With LDA (VWN), we obtain for tetragonal FePd2Rh (P4/mmm, no. 123) (spins parallel) an electronic density of states near the Fermi level (within about 0.4 eV) of 1.107 states/eV per atom, a spin polarization P close to the Fermi level of -16.02 % and a largest single-site spin moment (m_max) of 3.131 μ_B.
In experiments on MnN (theta-MnN, tetragonally distorted NaCl type, I4/mmm), the ordered moment is 3.3 μB (for Mn, 300 K, neutron powder diffraction). With BEEF-vdW, we obtain for MnN (I4/mmm) an electronic density of states near the Fermi level (within about 0.4 eV) of 0.421 states/eV per atom, a G_VRH of 117.2 GPa, a Young's modulus E in the Hill approximation of 292.8 GPa, a largest single-site spin moment (m_max) of 3.224 μ_B, a polycrystalline Poisson's ratio ν (Hill average) of 0.249 and a speed of sound (longitudinal, polycrystalline) of 7.465 km s⁻¹.
With r²SCAN, we obtain for rhombohedral Al3AsB4N6 (R3m, no. 160) an electronic density of states near the Fermi level (within about 0.4 eV) of 0.052 states/eV per atom.
Calculations on tetragonal HfSc2Zn6Zr3 (I4mm, no. 107) (+2% biaxial strain in the (001) plane, other dimensions held) with GGA-PBEsol yield an electronic density of states near the Fermi level (within about 0.4 eV) of 0.745 states/eV per atom, an E_strain of 9.249 meV atom⁻¹ and an avg. in-plane stress (+ = tension) of 3.965 GPa.
Calculations on tetragonal CrN4Ta4W3 (I4mm, no. 107) with HSE yield an electronic density of states near the Fermi level (within about 0.4 eV) of 0.227 states/eV per atom.
Calculations on tetragonal MnNb2Pd9 (P4/mmm, no. 123) with PBEsol+SOC yield an electronic density of states near the Fermi level (within about 0.4 eV) of 0.638 states/eV per atom, a largest single-site spin moment (m_max) of 4.089 μ_B and a magnitude of the largest atomic orbital magnetic moment of 0.012 μ_B.
With r²SCAN, we obtain for orthorhombic Co4Ge2Nb3Si2 (Immm, no. 71) an electronic density of states near the Fermi level (within about 0.4 eV) of 0.560 states/eV per atom, a G_VRH of 119.8 GPa, a Young's modulus E in the Hill approximation of 303.6 GPa, a polycrystalline Poisson's ratio ν (Hill average) of 0.268, a speed of sound (longitudinal, polycrystalline) of 6.815 km s⁻¹ and a transverse elastic wave velocity in the polycrystal of 3.838 km s⁻¹.
With GGA-PBEsol, we obtain for hexagonal CrNa6S4 (P63mc, no. 186) (spins alternating (0001) planes) an electronic density of states near the Fermi level (within about 0.4 eV) of 0.377 states/eV per atom, a largest single-site spin moment (m_max) of 3.033 μ_B and an E − E(FM start) of 40.47 meV per Cr atom.
Calculations on In2Au4BiSb (Amm2) (+0.8% uniaxial strain along [010]) with vdW-DF yield an electronic density of states near the Fermi level (within about 0.4 eV) of 0.387 states/eV per atom.
With HISS, we obtain for monoclinic B6Co2HfTi (C2/m, no. 12) an electronic density of states near the Fermi level (within about 0.4 eV) of 0.124 states/eV per atom.
With rVV10, we obtain for triclinic S3Sb (P-1, no. 2) (on the lattice of VS3) an electronic density of states near the Fermi level (within about 0.4 eV) of 0.306 states/eV per atom.
Calculations on monoclinic Ag2MnS6Sb2 (C2/m, no. 12) with MS0 yield an electronic density of states near the Fermi level (within about 0.4 eV) of 0.365 states/eV per atom, a spin polarization P close to the Fermi level of 30.49 % and a largest single-site spin moment (m_max) of 4.317 μ_B.
With MS-B86bl, we obtain for orthorhombic CSSeY4 (Imma, no. 74) an electronic density of states near the Fermi level (within about 0.4 eV) of 0.502 states/eV per atom.
With mBEEF, we obtain for cubic Co4HfIn4Pt4Zr3 (P-43m, no. 215) an electronic density of states near the Fermi level (within about 0.4 eV) of 0.248 states/eV per atom, a spin polarization P close to the Fermi level of 49.79 % and a largest single-site spin moment (m_max) of 1.789 μ_B.
Calculations on C14 Laves phase Cr2Ti (-2% biaxial strain in the (0001) plane) with WC yield an electronic density of states near the Fermi level (within about 0.4 eV) of 0.795 states/eV per atom.
Calculations on SnTe2 (Pa-3) (+3% biaxial strain in the (111) plane) with BLYP (remark: doubtful) yield an electronic density of states near the Fermi level (within about 0.4 eV) of 0.486 states/eV per atom.